Computed values

Formula, Space group, System, Functional, Remark, Result, lab value
HfTiN₂, P4/mmm, (001)-plane biaxial strain: -1.5%, PET-OMat-S (machine-learned potential), -, volume 10.5 Å³/atom, -
Sr₃RuCoO₇, I4mm, -, DFT-r2SCAN, -, net magnetic moment μ 0.00 μB/atom, -
GaAl₃PAs₃, Pm, -, DFT-PBEsol, -, volume 22.2 Å³/atom, -
LaSb2, Cmce, -2.4% biaxial strain in the (001) plane, DFT-PBEsol, doubtful, density of states within about 0.4 eV of the Fermi energy 0.346 states/eV per atom; elastic strain energy 11.54 meV per atom, -
chalcopyrite AgGaSe₂, -, (001)-plane biaxial strain: -3.6%, DFT-r2SCAN, -, lowest q = 0 optical phonon frequency ν_opt (minus sign if imaginary) 22.40 1/cm, -
BaPbF₄, R3̄m, cell parameters taken from SrPbF₄, DFT-PBE, -, lowest q = 0 optical phonon frequency ν_opt (minus sign if imaginary) 54.20 1/cm, -
SnSiO₄, C2, (001)-plane biaxial strain: -2%, DFT-PBE, -, calculated band gap 2.85 eV, -
AuCuFe2As2, P-4m2, -, MACE-MPA-0 (machine-learned potential), -, formation energy 0.19 eV per atom, -
AlGaAs₂, Ima2, -, GFN1-xTB (tight binding), -, ΔE vs. P4̄m2 order 2.500 meV per atom, -
B1 SiC, -, -, GFN1-xTB (tight binding), -, calculated E_g^dir 6.025 eV, "SiC (3C, F-43m): smallest direct gap 6.0 eV (298 K)"
SnGe₂N₄, Imma, -, DFT-PBEsol, -, lowest q = 0 optical phonon frequency ν_opt (minus sign if imaginary) 103.6 1/cm, -
ScCdInO₄, R3m, -, DFT (LDA), -, conduction-band effective mass 0.25 m_0, -
Cs₂Cd₂Br₃F₃, R3̄m, -, DFT-PBEsol, -, directionally averaged hole effective mass (harmonic mean) 0.481 m_0; shear modulus (VRH average) 19.58 GPa; modulus of elasticity (Hill average) 50.61 GPa; C11 72.05 GPa; C12 28.77 GPa, -
epsilon-InSe, -, (0001)-plane biaxial strain: -2.4%, GW (G0W0 from PBE), -, calculated E_g^dir 1.350 eV, "unstrained InSe (P-6m2): band gap 1.31 eV (4 K, near-band-edge photoluminescence peak)"
SrO, P6₃/mmc, initially wurtzite, TPSS, -, calculated band gap 2.85 eV, SrO (Fm-3m): band gap 5.77 eV
InAlN2, Cm, +1.2% uniaxial strain along [010], PBE+D3, -, directionally averaged hole effective mass (harmonic mean) 0.464 m_0, -
ScAlN₂, P3m1, -, DFT-PBEsol, -, calculated band gap 3.26 eV, -
t-HfO₂, -, -1% axial strain in the [001] direction, DFT-PBE, -, calculated E_g^dir 4.703 eV, "unstrained HfO2 (monoclinic, P21/c): smallest direct gap 5.61 eV (powder, 300 K, diffuse reflectance)"
RuMoSi₄, Cmme, cell parameters taken from NbMoSi₄, DFT-PBE, -, calculated band gap 0.00 eV, -
In₂Ga₂AlSb₅, R3m, -, rev-vdW-DF2, doubtful: it includes the strain energy of another functional's geometry, formation energy -0.08 eV per atom, -
Mo₄Se₇Te, Cm, -, r2SCAN+D3(BJ), -, formation energy -0.69 eV per atom, -
TiTaNbN₃, C2/m, -, DFT-r2SCAN, -, density of states within about 0.4 eV of the Fermi energy 0.422 states/eV per atom; ΔE vs. Imm2 order 2.975 meV per atom, -
MoGeO₄, I4̄m2, -, DFT (LDA), -, formation energy -1.95 eV per atom, -
hydrophilite (CaCl₂), -, -, DFT-HSE06, -, calculated E_g^dir 7.102 eV, "band gap 10.5 eV (single crystal, XPS and quantum yield)"